At the LDA (VWN) level, Ti2CGe MAX phase (P63/mmc) (+1.5% uniaxial strain along [0001]) (remark: doubtful) shows a density of electronic states g(E) within roughly 0.2 eV on either side of the Fermi level of 0.396 states/eV per atom.
According to vdW-DF-cx, TaWN (P3m1) (on the lattice of TaWC) has a density of electronic states g(E) within roughly 0.2 eV on either side of the Fermi level of 0.597 states/eV per atom and a mean Fermi speed of 6.127 10⁵ m/s.
At the GGA-PBE level, Ti2AlC MAX phase (P63/mmc) shows a density of electronic states g(E) within roughly 0.2 eV on either side of the Fermi level of 0.336 states/eV per atom.
At the r²SCAN level, ZrTe (P-6m2) (-2.4% uniaxial strain along [0001]) shows a density of electronic states g(E) within roughly 0.2 eV on either side of the Fermi level of 0.152 states/eV per atom, a mean Fermi speed of 2.947 10⁵ m/s, an E_strain of 6.037 meV per atom and a stress along the uniaxial loading direction (positive for tension) of -3.401 GPa.
According to GGA-PBE, ScCu2 (I4/mmm) has a density of electronic states g(E) within roughly 0.2 eV on either side of the Fermi level of 0.387 states/eV per atom and a mean Fermi speed of 5.026 10⁵ m/s.
According to revPBE, RbO2 (I4/mmm) has a density of electronic states g(E) within roughly 0.2 eV on either side of the Fermi level of 1.890 states/eV per atom and a mean Fermi speed of 1.034 10⁵ m/s.
At the WC level, AuCu3-type ScIn3 (Pm-3m) shows a density of electronic states g(E) within roughly 0.2 eV on either side of the Fermi level of 0.485 states/eV per atom.
According to GGA-PBEsol, ZrWC (P3m1) (on the lattice of TiWC) has a density of electronic states g(E) within roughly 0.2 eV on either side of the Fermi level of 0.663 states/eV per atom, a mean Fermi speed of 2.717 10⁵ m/s, a ħω_p (directional average) of 3.769 eV, a free-carrier plasma energy in the ab plane of 3.935 eV, a Drude plasma energy ħω_p along the c axis of 3.414 eV and a (ρλ)_avg over directions of 10.91 10⁻¹⁶ Ω m².
At the GGA-PBEsol level, PdAuSn (I4/mmm) (on the lattice of CuAuSn) shows a density of electronic states g(E) within roughly 0.2 eV on either side of the Fermi level of 0.437 states/eV per atom.
According to r²SCAN+D3(BJ)-ATM, V3NbN4 (P4/mmm) has a density of electronic states g(E) within roughly 0.2 eV on either side of the Fermi level of 0.763 states/eV per atom.
At the GGA-PBE level, FeB-type titanium monosilicide shows a density of electronic states g(E) within roughly 0.2 eV on either side of the Fermi level of 0.297 states/eV per atom.
According to LDA, Hf2CN (P-6m2) has a density of electronic states g(E) within roughly 0.2 eV on either side of the Fermi level of 0.219 states/eV per atom.
According to WC, NbW3 (P4/mmm) has a density of electronic states g(E) within roughly 0.2 eV on either side of the Fermi level of 0.379 states/eV per atom and a mean Fermi speed of 7.908 10⁵ m/s.
At the GGA-PBE level, platinum (Fm-3m) shows a density of electronic states g(E) within roughly 0.2 eV on either side of the Fermi level of 1.873 states/eV per atom and a mean Fermi speed of 4.070 10⁵ m/s.
At the GGA-PBEsol level, Pb (I41/amd) shows a density of electronic states g(E) within roughly 0.2 eV on either side of the Fermi level of 0.599 states/eV per atom.
At the GGA-PBEsol level, TaWSi4 (P4/mmm) shows a density of electronic states g(E) within roughly 0.2 eV on either side of the Fermi level of 0.212 states/eV per atom, a ħω_p (directional average) of 3.858 eV, a free-carrier plasma energy in the ab plane of 4.453 eV, a (ρλ)_avg over directions of 22.52 10⁻¹⁶ Ω m², an in-plane ρλ product of 17.06 10⁻¹⁶ Ω m² and a ρ_0 × λ (∥ c) of 62.61 10⁻¹⁶ Ω m².
At the LDA level, Cu (Fm-3m) (-0.75% biaxial strain in the (001) plane) shows a density of electronic states g(E) within roughly 0.2 eV on either side of the Fermi level of 0.276 states/eV per atom, a mean Fermi speed of 11.50 10⁵ m/s, a ħω_p (directional average) of 9.535 eV, a free-carrier plasma energy in the ab plane of 9.531 eV, a Drude plasma energy ħω_p along the c axis of 9.541 eV and a (ρλ)_avg over directions of 6.278 10⁻¹⁶ Ω m². In experiments on unstrained Cu (Fm-3m), the plasma energy is 9.3 eV (optical constants), the plasma energy is 8.7 eV (Drude fit with constant interband permittivity) and the plasma energy is 8.88 eV (Drude fit to measured dielectric function).
At the GGA-PBE level, titanium(III) nitride (Fm-3m) (on the lattice of TiC) shows a density of electronic states g(E) within roughly 0.2 eV on either side of the Fermi level of 0.445 states/eV per atom and a mean Fermi speed of 6.774 10⁵ m/s.
At the GGA-PBE level, B2 HfRu (Pm-3m) shows a density of electronic states g(E) within roughly 0.2 eV on either side of the Fermi level of 0.235 states/eV per atom and a mean Fermi speed of 6.814 10⁵ m/s.
At the PW91 level, ruthenia (P42/mnm) (+3% biaxial strain in the (001) plane) shows a density of electronic states g(E) within roughly 0.2 eV on either side of the Fermi level of 0.729 states/eV per atom.
At the GGA-PBEsol level, NbAl3 (I4/mmm) (on the lattice of CuAl3) (remark: doubtful) shows a density of electronic states g(E) within roughly 0.2 eV on either side of the Fermi level of 0.136 states/eV per atom.
According to rev-vdW-DF2, purple plague (gold dialuminide) has a density of electronic states g(E) within roughly 0.2 eV on either side of the Fermi level of 0.305 states/eV per atom, a mean Fermi speed of 10.88 10⁵ m/s, a ħω_p (directional average) of 7.588 eV and a (ρλ)_avg over directions of 10.22 10⁻¹⁶ Ω m².
According to r²SCAN, ordered Zr0.25Ti0.75N (Cmmm) has a density of electronic states g(E) within roughly 0.2 eV on either side of the Fermi level of 0.426 states/eV per atom.
According to r²SCAN, B2 ZrRu has a density of electronic states g(E) within roughly 0.2 eV on either side of the Fermi level of 0.258 states/eV per atom, a mean Fermi speed of 7.454 10⁵ m/s, a Voigt–Reuss–Hill shear modulus of 88.30 GPa, an E_VRH of 229.8 GPa, an elastic stiffness c11 of 362.1 GPa and an elastic stiffness c12 of 107.4 GPa.
According to LDA, B2 MgAg (+4.5% biaxial strain in the (001) plane, other dimensions held) has a density of electronic states g(E) within roughly 0.2 eV on either side of the Fermi level of 0.279 states/eV per atom, a mean Fermi speed of 12.76 10⁵ m/s, an E_strain of 34.13 meV per atom and a mean in-plane stress σ_∥ (positive = tensile) of 6.612 GPa.
At the AM05 level, hexagonal molybdenum monophosphide (+1.6% uniaxial strain along [0001], other dimensions held) shows a density of electronic states g(E) within roughly 0.2 eV on either side of the Fermi level of 0.379 states/eV per atom, a mean Fermi speed of 6.372 10⁵ m/s, a ħω_p (directional average) of 5.566 eV, a free-carrier plasma energy in the ab plane of 5.231 eV, a Drude plasma energy ħω_p along the c axis of 6.182 eV and a (ρλ)_avg over directions of 11.06 10⁻¹⁶ Ω m².
According to WC, Li2AgIn (F-43m) has a density of electronic states g(E) within roughly 0.2 eV on either side of the Fermi level of 0.316 states/eV per atom and a mean Fermi speed of 10.48 10⁵ m/s.
At the GGA-PBE level, YPd2Si2 (I4/mmm) shows a density of electronic states g(E) within roughly 0.2 eV on either side of the Fermi level of 0.496 states/eV per atom.
At the PW91 level, TiAgAl2 (P4/mmm) shows a density of electronic states g(E) within roughly 0.2 eV on either side of the Fermi level of 0.495 states/eV per atom and a mean Fermi speed of 4.526 10⁵ m/s.
According to GGA-PBE, γ-molybdenum monocarbide (+1.5% uniaxial strain along [11-20]) has a density of electronic states g(E) within roughly 0.2 eV on either side of the Fermi level of 0.218 states/eV per atom, a mean Fermi speed of 5.527 10⁵ m/s, a ħω_p (directional average) of 4.163 eV, a (ρλ)_avg over directions of 16.54 10⁻¹⁶ Ω m², an E_strain of 3.824 meV per atom and a stress along the uniaxial loading direction (positive for tension) of 7.630 GPa.
According to GGA-PBE, LaCu2 (P6/mmm) (+2.4% uniaxial strain along [0001], other dimensions held) has a density of electronic states g(E) within roughly 0.2 eV on either side of the Fermi level of 0.609 states/eV per atom, a mean Fermi speed of 5.418 10⁵ m/s, an E_strain of 3.264 meV per atom and a stress along the uniaxial loading direction (positive for tension) of 2.008 GPa.
At the LDA level, face-centered cubic palladium (+2.25% shear strain between [110] and [001]) shows a density of electronic states g(E) within roughly 0.2 eV on either side of the Fermi level of 2.025 states/eV per atom, a mean Fermi speed of 3.049 10⁵ m/s, a ħω_p (directional average) of 7.729 eV, a (ρλ)_avg over directions of 3.973 10⁻¹⁶ Ω m², an E_strain of 1.831 meV per atom and a shearing stress of 1.923 GPa. In experiments on unstrained Pd (Fm-3m), the plasma energy is 5.46 eV (Drude fit by eye to infrared optical constants).